Computed values

GGA-PBE gives SnGe5 in P3m1 an electronic density of states near the Fermi level (within about 0.2 eV) of 0.067 states/eV per atom.
r²SCAN gives a two-dimensional crystal of tungsten disulfide a CBM depth below vacuum of 3.99 eV.
GGA-PBE gives HfSnO4 in Pmmn a formation energy of -2.43 eV atom⁻¹.
In the lab, Al0.75Ga0.25N (alloy, wurtzite, P63mc) shows a band gap of 5.25 eV (film, 300 K, deep-UV photoluminescence). LAK gives GaAl3N4 in P3m1 (+1.6% uniaxial strain along [0001], other dimensions held) a theoretical band-gap energy of 4.02 eV.
MACE-MPA-0 (machine-learned potential) gives TaMoPt2 in Pmm2 an average volume per atom of 15.8 Å³ per atom.
GGA-PBEsol predicts that La2Ru6InSi3 in Pmm2 has a maximum first-shell La–neighbour separation r_max of 3.791 Å.
MACE-MPA-0 (machine-learned potential) gives GeSi3O8 in C2/m an average volume per atom of 8.5 Å³ per atom.
GW (G0W0@PBE) gives YTlBr4 in Cmmm (+2.25% [001] uniaxial strain) a theoretical direct gap Eg,dir of 4.849 eV.
GGA-PBEsol gives Sn3Si5 in Amm2 (remark: without LO-TO splitting) a top zone-centre optical mode of 434 cm^-1.
PET-OMat-S (machine-learned potential) predicts that WMoN2 in P-3m1 has a formation energy of -0.39 eV atom⁻¹.
GGA-PBEsol predicts that D03 Fe3Ga in Fm-3m (spins alternating (110) planes) has a theoretical band-gap energy of 0.00 eV.
GGA-PBE predicts that R-phase bismuth ferrite (remark: doubtful: it includes the strain energy of another functional's geometry) has a formation energy of -1.26 eV atom⁻¹.